First-principles data

BiAlO$_{3}$ (bismuth aluminum oxide) [R3m, No. 160], biaxially strained by +2.4% in the (0001) plane by HSE06@PBE -> computed direct band gap 4.189 eV
B1 NaBr, pressure: 3 GPa by GW (G0W0@PBE) -> computed direct band gap 6.944 eV [measured: NaBr (NaCl structure, Fm-3m) at ambient pressure: band gap 7.5 eV (approximate value)]
ordered CaBr$_{1.5}$Cl$_{0.5}$ [Pm, No. 6], uniaxial strain ε = -1.2% along [001] by HSE06@PBE -> computed direct band gap 5.936 eV
W$_{2}$Mo$_{2}$S$_{7}$Se [Pm, No. 6], biaxially strained by -2.4% in the (001) plane by PBE+D3(BJ) -> computed direct band gap 1.166 eV
Sr$_{2}$ZrTiO$_{6}$ (strontium zirconium titanium oxide) [Pmm2, No. 25], using the Ba$_{2}$ZrTiO$_{6}$ cell parameters by HSE06 hybrid DFT -> computed direct band gap 4.292 eV
YAlO$_{3}$ (yttrium aluminum oxide) [R$\bar{3}$c, No. 167], uniaxial strain ε = -1.2% along [0001] by DFT (PBEsol) -> computed direct band gap 5.024 eV
K$_{2}$NiF$_{6}$ (potassium nickel fluoride) [Fm$\bar{3}$m, No. 225] by HSEsol -> computed direct band gap 4.129 eV
phenacite-type Ge$_{3}$N$_{4}$, biaxially strained by -1% in the (0001) plane by PBE0@PBE -> computed direct band gap 4.234 eV
ordered Ga$_{0.25}$Al$_{0.75}$N [P$\bar{4}$3m, No. 215] by DFT-LDA -> computed direct band gap 3.353 eV [measured: Ga0.25Al0.75N (alloy, wurtzite, P63mc): band gap 5.25 eV (film, 300 K, deep-UV photoluminescence)]
LaPbAlHfO6 [F-43m] by DFT-LDA -> computed direct band gap 3.196 eV
zinc blende GaP, uniaxial strain ε = +2% along [110] by PBE+D3 -> computed direct band gap 1.569 eV [measured: unstrained GaP (F-43m): smallest direct gap 2.78 eV (298 K, at zone centre)]
antifluorite K$_{2}$Te, ε$_{biax}$ = +1% in the (110) plane, all other strains zero by rSCAN -> computed direct band gap 2.412 eV
In4TeSeS2 [P3m1] by rSCAN -> computed direct band gap 0.399 eV
6H-ZnS, biaxially strained by -1.6% in the (0001) plane by GLLB-SC -> computed direct band gap 3.783 eV [measured: unstrained ZnS (6H, P63mc): band gap 3.84 eV]
GaAl$_{2}$N$_{3}$ (gallium aluminum nitride) [Cm, No. 8] by HSE06@PBE -> computed direct band gap 4.469 eV [measured: GaAl2N3 (alloy, P63mc): band gap 4.87 eV (film, optical transmittance and reflectance)]
ScTaO$_{4}$ (scandium tantalum oxide) [P$\bar{4}$m2, No. 115], pressure: 8 GPa by DFT-LDA -> computed direct band gap 2.939 eV
ordered Sc$_{0.75}$In$_{0.25}$N [Cmmm, No. 65], biaxially strained by +2.4% in the (001) plane by HSE06 hybrid DFT -> computed direct band gap 1.748 eV
GeZr$_{2}$O$_{6}$ [C2, No. 5] by DFT-LDA -> computed direct band gap 4.432 eV
Cu2TiWO6 [R3] by LDA+U -> computed direct band gap 0.981 eV
ordered Ga$_{0.5}$Al$_{0.5}$N [Cm, No. 8], biaxially strained by +1% in the (010) plane by DFT (PBE) -> computed direct band gap 2.646 eV
SrZnOTe [Cmcm, No. 63] by HSE06 hybrid DFT -> computed direct band gap 1.327 eV
CsCdAs$_{3}$O$_{6}$ [R3, No. 146] by PBE0@PBE -> computed direct band gap 4.723 eV
ordered Cd$_{0.5}$Zn$_{0.5}$Te [P3m1, No. 156] by PBEsol+U -> computed direct band gap 0.887 eV
Ca$_{3}$PbS (calcium lead sulfide) [Pm$\bar{3}$m, No. 221], pressure: 1 GPa by PBE0 -> computed direct band gap 1.036 eV